DFT results

r2SCAN gives BaCaSnO4 [#63] (at the lattice parameters of BaSrSnO4) a computed direct gap Eg,dir of 3.124 eV.

MEAM (force field) gives PdAl [#198] (applied [110]–[001] shear of +0.75%) (remark: without LO-TO splitting) a highest Γ-point phonon frequency of 312 cm^-1.

r2SCAN predicts that RbAgSb2S4 [#5] (at the lattice parameters of RbKSb2S4) (remark: doubtful: a control may not isolate what it is meant to, or may not be quite as described; without LO-TO splitting) has a highest Γ-point phonon frequency of 334 cm^-1.

r2SCAN predicts that CsScCdBr6 [#149] (remark: without LO-TO splitting) has a highest Γ-point phonon frequency of 253 cm^-1.

HSE06 predicts that NbMoCo2 [#65] (remark: doubtful: it includes the strain energy of another functional's geometry) has an enthalpy of formation of 0.38 eV/atom.

PBEsol predicts that AlBN2 [#160] (at 20 GPa) (remark: without LO-TO splitting) has a highest Γ-point phonon frequency of 1220 cm^-1.

r2SCAN+rVV10 gives Sr2AgO4 [#139] a volume per atom of 14.3 Å3/atom.

PET-OMAD-S (machine-learned potential) gives Hf2RuPd [#225] a volume per atom of 17.2 Å3/atom.

PBEsol predicts that MgCdZn2Se4 [I-42m] has a softest optical mode frequency at q = 0 (negative if unstable) of 56.41 cm^-1.

MACE-MPA-0+D3(BJ) (machine-learned potential) predicts that BaPbI [#166] (uniaxial [11-20] strain of +3%) has a total energy per atom referenced to zero strain of 2.238 meV per atom and a uniaxial stress σ (positive in tension) of 0.561 GPa.

r2SCAN+D3(BJ) predicts that LiLa2AuO2Te2 [#115] (biaxially strained by -0.75% in the (001) plane) (remark: without LO-TO splitting) has a highest Γ-point phonon frequency of 419 cm^-1.

RS-DDH predicts that ScCuTe2 [#113] has a computed VBM–CBM gap of 0.72 eV.

PBEsol gives AgGa2AsTe2 [#119] a volume per atom of 27.4 Å3/atom.

r2SCAN gives In2P3N5 [#119] (at 2 GPa) a softest optical mode frequency at q = 0 (negative if unstable) of -469.3 cm^-1.

r2SCAN gives Na2AgCuSe2 [#187] a computed direct gap Eg,dir of 0.162 eV.

rVV10 gives Sr2MnO2Cl2 [#139] an enthalpy of formation of -2.47 eV/atom.

PBEsol gives Sc2Au2SnGe [#115] a highest phonon frequency at q = 0 for the cell used in the calculation of 257.7 cm^-1 and a formation energy referenced to the F-43m phases of ScAuSn and ScAuGe of 13.25 meV per atom.

r2SCAN+SOC gives ZrMoCN [#157] (remark: doubtful: it includes the strain energy of another functional's geometry) an enthalpy of formation of -0.65 eV/atom.

r2SCAN gives MgBr2 [#122] (at the lattice parameters of MgCl2) (remark: doubtful: it relaxed to a cell whose proportions differ from the given one's by over 8%; without LO-TO splitting) a highest Γ-point phonon frequency of 320 cm^-1.

LDA predicts that CoVO3 [#148] has a net magnetic moment μ of 0.40 μ_B/atom.

PBEsol predicts that GaAl2BP4 [R3m] has an enthalpy of formation of -0.30 eV/atom.

PET-MAD-S 1.6+D3(BJ) (machine-learned potential) predicts that delafossite AgAlO2 [#166] (biaxially strained by +0.8% in the (0001) plane) has a volume per atom of 11.0 Å3/atom. Experiment gives unstrained AgAlO2 (P63/mmc) a volume of 11.09 Å³/atom (diffraction).

HSE06 predicts that Cd2Be2STe3 [#156] has a computed VBM–CBM gap of 1.22 eV.

PBEsol gives Cs2K2BeBi2 [#160] an effective mass of electrons of 0.23 m_0.